Simulation summary

## MnMoO4 (manganese molybdate) (space group No. 8)
HSE06 hybrid DFT results
formation energy: -1.91 eV per atom
measured: MnMoO4 (C2/m): formation enthalpy = -284.8 kcal/mol (298 K, solution calorimetry)

## rock-salt HgS (space group Fm-3m)
r2SCAN meta-GGA results
formation energy: -0.06 eV per atom
measured: HgS (red, P3121): formation enthalpy = -13.9 kcal/mol, or -0.3014 eV/atom (298 K)

## CoCrB2O6 (space group No. 15)
r2SCAN+U results
formation energy: -2.14 eV per atom

## YAs (yttrium arsenide) (space group No. 194)
r2SCAN meta-GGA results
formation energy: -1.76 eV per atom
measured: YAs (Fm-3m): formation enthalpy = -324 kJ/mol (298 K, thermochemical tables)

## Ca3BeO (space group No. 221)
r2SCAN meta-GGA results
formation energy: -1.07 eV per atom

## Ta7MnFe8Sb7Te (space group No. 216)
r2SCAN meta-GGA results
formation energy: -0.13 eV per atom

## AgHgCdInS4 (space group No. 82)
r2SCAN+rVV10 results
formation energy: -0.52 eV per atom

## MgNb6O16 (space group P1)
r2SCAN meta-GGA results
formation energy: -2.88 eV per atom

## TiTa5W5B2 (space group No. 38)
r2SCAN meta-GGA results
formation energy: -0.32 eV per atom

## Rb3NiO3 (space group No. 14)
r2SCAN+U results
formation energy: -1.26 eV per atom

## ScVCrSn (space group No. 216)
r2SCAN meta-GGA results
formation energy: -0.33 eV per atom

## ScCoSi3 (space group No. 65)
r2SCAN meta-GGA results
formation energy: -0.57 eV per atom

## HgTe2 (space group No. 113)
r2SCAN+rVV10 results
formation energy: -0.09 eV per atom

## MgAlON (space group No. 109)
r2SCANh results
formation energy: -2.09 eV per atom

## Ti3SnO7 (space group No. 11)
HSE06 hybrid DFT results
formation energy: -2.81 eV per atom

## LiC5 (space group No. 65)
r2SCAN meta-GGA results
formation energy: -0.02 eV per atom